Calculated properties

r2SCAN meta-GGA run on MoSSe, 2D sheet finished: ionisation energy = 5.79 eV
r2SCAN meta-GGA run on ZrSiO4 (F-43m), (110)-oriented surface, film 11.7 angstroms in thickness finished: ionisation energy = 5.66 eV
GGA-PBEsol run on 2H-GeC, (10-10)-oriented surface, 11.2 Å thick hydrogen-passivated film finished: ionisation energy = 4.38 eV
RPBE run on GaAlB2N4 (P3m1), (11-20)-oriented surface, film 4.3 angstroms in thickness finished: ionisation energy = 4.82 eV
DFT-LDA run on CrSBr (Pmmn), 2D sheet, thickness 1 layer finished: ionisation energy = 5.98 eV
GGA-PBEsol run on Cd3ZnSe4 (Cm), (010) surface, 6.3 Å film finished: ionisation energy = 5.84 eV
GGA-PBE run on YCl3 (C2/m), 2D sheet, number of layers: 2 finished: ionisation energy = 8.27 eV
HSE06@PBE run on HfSSe (P21/m), 2D sheet, number of layers: 2 finished: ionisation energy = 6.22 eV
GGA-PBE run on SrCaCu2Sb2 (P-3m1), (11-20)-oriented surface, film 9.0 angstroms in thickness finished: ionisation energy = 3.36 eV
HSE06@PBE run on BiCl3, 2D sheet finished: ionisation energy = 8.37 eV
GGA-PBE run on rutile SnO2 (P42/mnm), (101) surface, 10.8 Å film finished: ionisation energy = 7.24 eV [lab value: SnO2 (P42/mnm): ionisation energy 8.6 eV]
GGA-PBEsol run on YScInN3 (C2/m), (100)-oriented surface, film 14.7 angstroms in thickness finished: ionisation energy = 3.21 eV
GGA-PBEsol run on HfNiSi (F-43m), (110) surface, 4.0 Å film finished: ionisation energy = 3.97 eV
HSE06@PBE run on BeMgO2 (P3m1), (11-20) surface, 4.5 Å film finished: ionisation energy = 6.84 eV
HSE06@PBE run on t-HfO2, (100)-oriented surface, film 10.8 angstroms in thickness finished: ionisation energy = 7.05 eV
GGA-PBE run on monoclinic Ga2O3, (100)-oriented surface, film 18.2 angstroms in thickness finished: ionisation energy = 7.03 eV
HSE06@PBE run on Sn2SSe3 (Pm), 2D sheet, number of layers: 2 (remark: doubtful) finished: ionisation energy = 6.34 eV
HSE06 hybrid DFT run on HgSe, slab cut parallel to the (110) plane, approximately 9 Å thick finished: ionisation energy = 5.76 eV
DFT-LDA run on Ga2AlNAs2 (I-4m2), (100)-oriented surface, film 3.7 angstroms in thickness finished: ionisation energy = 4.95 eV
r²SCAN+D4 run on HgZnO2 (P3m1), (11-20) surface, 3.4 Å film (remark: doubtful) finished: ionisation energy = 6.05 eV
GGA-PBEsol run on PtS2, 2D sheet finished: ionisation energy = 6.30 eV
GGA-PBE run on MgZnO2 (I41/amd), (001)-oriented surface, film 4.3 angstroms in thickness finished: ionisation energy = 4.63 eV
HSE06@PBE run on MgZnTe2 (P3m1), (11-20)-oriented surface, film 4.5 angstroms in thickness finished: ionisation energy = 6.33 eV
GGA-PBEsol run on TiS2 (I-42d), (110)-oriented surface, film 7.6 angstroms in thickness finished: ionisation energy = 6.61 eV
GGA-PBEsol run on Pd2TeSe3, 2D sheet (remark: doubtful) finished: ionisation energy = 5.26 eV
HSE06 hybrid DFT run on Ga2SeS, 2D sheet finished: ionisation energy = 6.51 eV
r²SCAN+rVV10 run on RhCuF8 (Imm2), (100)-oriented surface, film 6.2 angstroms in thickness finished: ionisation energy = 9.04 eV
GGA-PBEsol run on Ge, (110)-oriented surface, 6.0 Å thick hydrogen-passivated film finished: ionisation energy = 4.56 eV
GGA-PBE run on GaAlSe3 (Cc), (010)-oriented surface, film 6.8 angstroms in thickness finished: ionisation energy = 5.69 eV
GGA-PBE run on hexagonal diamond Si, (0001)-oriented surface, 6.3 Å thick hydrogen-passivated film finished: ionisation energy = 4.79 eV
GGA-PBEsol run on zinc-blende GaP (F-43m), (110) surface, 3.9 Å film finished: ionisation energy = 5.63 eV [lab value: ionisation energy 6.01 eV ((110) face)]
PBE+D3(BJ) run on AgAlCl4 (C2/m), 2D sheet, number of layers: 3 finished: ionisation energy = 6.47 eV